First-principles data

vdW-DF-cx gives trigonal Pt-In compound Pt<sub>2</sub>In<sub>3</sub> in P-3m1 a calculated band gap of 0.0 eV. r2SCAN+D3(BJ) predicts that triclinic C<sub>6</sub>H<sub>3</sub>F<sub>5</sub>O<sub>3</sub>Se in P-1 (0.5 GPa) has a lowest optical phonon at the zone centre (negative if imaginary) of 17.99 cm⁻¹. HSE06 hybrid DFT gives orthorhombic Cu<sub>2</sub>SeSnTe<sub>3</sub>Zn in Ama2 (remark: doubtful: it includes the strain energy of another functional's geometry) a formation energy of -0.4 eV per atom. MACE-MPA-0+D3(BJ) (machine-learned potential) predicts that AuCl3 in P21/c (at 8 GPa) has a volume of 20 Å³ per atom. When AuCl3 (P21/c) at ambient pressure is measured, the volume is 26.81 Å³/atom (diffraction). MS0 predicts that monoclinic vanadium nickel oxide V<sub>3</sub>NiO<sub>8</sub> in Cm has a density of states within about 0.4 eV of the Fermi level of 0.159 states/eV per atom, a spin polarisation near the Fermi level of 99.94 % and a largest spin moment on one atom of 1.440 μB. r2SCAN meta-GGA gives cubic perovskite BaNbO<sub>3</sub> in Pm-3m a volume of 14 Å³ per atom. As measured, it has a volume of 13.18 Å³/atom (diffraction). r2SCAN meta-GGA predicts that cubic Cu-In-Sn compound CuInSn in F-43m (+2% axial strain along [100] at fixed cross-section) has a density of states within about 0.2 eV of the Fermi level of 0.349 states/eV per atom and a mean Fermi velocity of 11.81 10⁵ m/s. DFT (PBEsol) gives orthorhombic Ir-Co-Cu-Al compound IrCo<sub>2</sub>Cu<sub>2</sub>Al in Imm2 (6 GPa) a magnetic moment of 0.4 μB per atom. r2SCAN meta-GGA gives tetragonal calcium manganese phosphide CaMn<sub>2</sub>P<sub>2</sub> in I4/mmm (ferromagnetic (001) planes stacked antiferromagnetically) a magnetic moment of 0.0 μB per atom. DFT-LDA gives tetragonal niobium cobalt selenide NbCoSe<sub>2</sub> in P-4m2 ((001) biaxial strain, ε<sub>∥</sub> = +3.6%, ε<sub>⊥</sub> = 0) an orbital moment of the most magnetic element of 0.017 μB, an energy relative to the unstrained cell of 25.24 meV/atom and a mean in-plane stress, positive in tension of 5.108 GPa. DD-RSH-CAM predicts that triclinic C<sub>20</sub>H<sub>10</sub>N<sub>2</sub> in P-1 (6 GPa) has a calculated smallest direct gap of 1.437 eV. BEEF-vdW predicts that Ti2Cu3Ga in Cmmm has a calculated band gap of 0.0 eV. DFT-LDA predicts that Kr in P63/mmc has a hole mass (harmonic mean over directions) of 1.498 m_e. DFT (PBEsol) gives trigonal IrO<sub>6</sub>RbSb in P312 (remark: doubtful) a volume of 17 Å³ per atom. DFT (PBEsol) predicts that monoclinic magnesium zinc oxide MgZnO<sub>2</sub> in C2/m (biaxially strained by -1.5% in the (001) plane) has a volume of 9 Å³ per atom. r2SCAN+D3(BJ) predicts that orthorhombic titanium platinum oxide TiPtO<sub>4</sub> in Cmmm has a formation energy of -2.0 eV per atom. PET-OMat-S (machine-learned potential) predicts that orthorhombic Ca-Mg-Ru compound Ca<sub>2</sub>MgRu<sub>2</sub> in Immm has a bulk modulus of 65 GPa. PET-OMat-S (machine-learned potential) gives trigonal titanium cobalt iridium silicide TiCo<sub>2</sub>IrSi<sub>5</sub> in P3m1 a lowest optical phonon at the zone centre (negative if imaginary) of 81.59 cm⁻¹. DFT (PBEsol) gives Rb2Sc2Bi2S in I4/mmm a volume of 32 Å³ per atom. PBEsol+D3 predicts that orthorhombic Al<sub>3</sub>As<sub>3</sub>InP in Pmm2 (-0.8% uniaxial deformation along [001]) has a calculated band gap of 1.2 eV. r2SCAN meta-GGA predicts that D022 VAl3 in I4/mmm has a density of 3.798 g/cm³, a mean distance to the nearest neighbour of 2.646 Å, a lattice constant a of 3.742 Å, a lattice constant c of 8.235 Å and a mean distance from the Al site to its 12 nearest neighbours of 2.737 Å. As measured, it has a = 3.78, c = 8.322 Å (tetragonal). DFT (PBEsol) predicts that tetragonal Mg-Cu-In compound Mg<sub>3</sub>Cu<sub>4</sub>In in I4/mmm has a formation energy of -0.1 eV per atom. MACE-MPA-0 (machine-learned potential) predicts that tetragonal Nb-V-Rh compound NbV<sub>4</sub>Rh<sub>5</sub> in P4/mmm (+1.2% uniaxial deformation along [100]) has an energy relative to the unstrained cell of 1.824 meV/atom and a uniaxial stress, positive in tension of 3.363 GPa. DFT-LDA gives tetragonal AsGeNiZr in P4/nmm (8 GPa) a largest spin moment on one atom of 0.000 μB. r2SCAN+rVV10 predicts that trigonal S<sub>2</sub>Se<sub>2</sub>SnV in P-3m1 has a volume of 22 Å³ per atom. DFT (PBEsol) predicts that rhombohedral AuO<sub>2</sub>Sb in R-3m (biaxially strained by -1% in the (0001) plane) has a calculated band gap of 0.0 eV. WC gives NiAl3 in Pmmm (-1.6% biaxial strain in the (001) plane) a density of states within about 0.2 eV of the Fermi level of 0.375 states/eV per atom and a mean Fermi velocity of 7.978 10⁵ m/s. r2SCAN meta-GGA gives hexagonal Pt-Ni compound PtNi<sub>7</sub> in P-6m2 a volume of 11 Å³ per atom. TPSS predicts that CsAgO2 in Pmmm has an electron effective mass of 0.95 electron masses. SCAN gives cubic AgCl<sub>6</sub>FrKLa in F-43m a volume of 32 Å³ per atom. DFT (PBEsol) predicts that tetragonal magnesium tin sulfide MgSn<sub>4</sub>S<sub>5</sub> in I4/m (remark: doubtful: the cell is unstable against strain in DFT) has an elastic constant C44 of 6.99 GPa and a Poisson's ratio (Hill average) of 0.327. SOGGA gives monoclinic Ir-Pt-Al compound IrPt<sub>2</sub>Al<sub>4</sub> in C2/m a calculated band gap of 0.0 eV.